crystal  space group  case  experimental value  functional  remark  result
Cu4NbMg  F-43m  -  -  PET-OMat-S (machine-learned potential)  -  lowest zone-center optical phonon frequency (negative if imaginary) 94.05 1/cm
Cd3HgSe4  P3m1  -  -  GGA-PBEsol  doubtful: the gap is so narrow that the bands may be crossed or inverted  calculated lowest direct band-gap energy E_dir 0.030 eV
Si3GeC6  Cm  -  -  OFR2  -  average volume per atom 10 Å^3/atom
Ge2Si5C  Pmm2  -  -  SOGGA  -  mean density of states in a window of roughly ±0.2 eV centred on EF 0.064 states/eV per atom
Zn4MgTe5  I-4m2  -  -  HSE06  -  Debye temperature from elastic constants 217.8 K
Sn8IrZn3  Pm-3m  -  -  MACE-MPA-0 (machine-learned potential)  -  formation enthalpy 0.0 eV per atom
AlAg  P4/nmm  -  -  r²SCAN  -  unit-cell parameter a 3.453 Å; c-axis lattice parameter 5.536 Å; crystal density 6.786 g/cm3; average nearest-neighbour interatomic distance 2.722 Å; mean bond length at the Ag site for 6-fold coordination 2.750 Å
SrMgSi4  P6/mmm  -  -  r2SCAN+SOC  -  average volume per atom 20 Å^3/atom
Ru4V3Zr  Im-3m  -  -  AM05  -  mean density of states in a window of roughly ±0.4 eV centred on EF 1.429 states/eV per atom; spin polarization P close to the Fermi level 28.60 %; largest atomic spin magnetic moment 0.584 Bohr magnetons
Mo3WTe8  Imm2  (010) plane strained biaxially by +3%  -  HSE06  -  calculated VBM–CBM gap 0.8 eV
AlIn3P4  P-4m2  -  -  r²SCAN  -  crystal density 4.227 g/cm3; average nearest-neighbour interatomic distance 2.491 Å; unit-cell parameter a 4.096 Å; c-axis lattice parameter 11.60 Å; average distance from the P site to its 4 nearest neighbors 2.511 Å
4H-ZnS  -  (0001) plane strained biaxially by +2.4%  unstrained ZnS (4H, P63mc): band gap 3.85 eV  MN15  -  calculated lowest direct band-gap energy E_dir 4.702 eV
Rh3Al  P4/mbm  on the lattice of Pd3Al  -  r²SCAN  -  mean density of states in a window of roughly ±0.4 eV centred on EF 0.917 states/eV per atom
NbTa2N3  P63/mmc  -  -  PET-MAD-S 1.6 (machine-learned potential)  without LO-TO splitting  highest phonon wavenumber at q = 0 (without LO–TO splitting) 545 1/cm
LaAuSe2  Pnnm  -  -  r²SCAN  doubtful  mh* (harmonic average over directions) 0.730 m0
H2InI2Br3  P1  -  -  LDA  -  calculated VBM–CBM gap 2.2 eV
YMgCa2  P4mm  -  -  HSE06  -  mean density of states in a window of roughly ±0.2 eV centred on EF 1.120 states/eV per atom; mean magnitude of the group velocity on the Fermi surface 2.642 10⁵ m/s
PbF2  P42/mnm  -  -  HSE06  doubtful: it includes the strain energy of another functional's geometry  E − E_fluorite 56.47 meV/atom
TaNa2FrO4  I-42m  -  -  HISS  -  average volume per atom 18 Å^3/atom
GeSi5C6  P3m1  -  -  r²SCAN  without LO-TO splitting  highest phonon wavenumber at q = 0 (without LO–TO splitting) 944 1/cm
TaP  I41md  uniaxial strain ε = -3.6% along [001]  -  LDA  -  strain energy 16.04 meV/atom; uniaxial stress (tension positive) -9.303 GPa
HfZn2O4  C2/m  -  -  r²SCAN  -  average volume per atom 13 Å^3/atom
FeBaTeO6  P312  -  -  PBEsol+U  -  net magnetization 0.4 μ_B/atom
Pt2MoW  Pmmm  -  -  GGA-PBEsol  -  mean density of states in a window of roughly ±0.2 eV centred on EF 0.778 states/eV per atom; mean magnitude of the group velocity on the Fermi surface 3.754 10⁵ m/s; G_VRH 161.8 GPa; Young's modulus (Voigt–Reuss–Hill average) 414.7 GPa; Poisson's ratio (Hill) 0.281; aggregate compressional wave velocity VP 5.354 km/s
AuFeF6  R-3  (10-10) plane strained biaxially by +0.8%  -  HSE06  -  net magnetization 0.4 μ_B/atom
NbMoCN  R3m  at 10 GPa  -  GGA-PBEsol  -  lowest zone-center optical phonon frequency (negative if imaginary) 166.1 1/cm
Cs4OCl2  I4/mmm  -  -  GGA-PBEsol  doubtful  ε∞ (isotropic average) 2.794; directionally averaged long-wavelength refractive index 1.671
Ni3WB4  Cm  -  -  r²SCAN  -  mean bond length at the W site for 7-fold coordination 2.223 Å; mean bond length at the Ni site for 7-fold coordination 2.218 Å
rhombohedral MoS2  -  uniaxial strain ε = -1% along [1-100]  unstrained MoS2 (R3m): volume 17.73 Å³/atom (diffraction)  HSE06+D3  -  average volume per atom 18 Å^3/atom
CrVC  P3m1  -  -  HSE12  -  calculated VBM–CBM gap 0.0 eV
Bi2Si2O7  C2/m  -  -  r2SCAN+D3(BJ)-ATM  -  mh* (harmonic average over directions) 0.940 m0
In2ZnSiN4  I-42m  -  -  r²SCAN  -  average volume per atom 13 Å^3/atom